Calculated properties

MgZn2O3 [P3m1, trigonal] by WC → calculated band-gap energy 1.17 eV; vs experiment: MgZn2O3 (alloy, P63mc): band gap = 3.99 eV (film, optical transmission)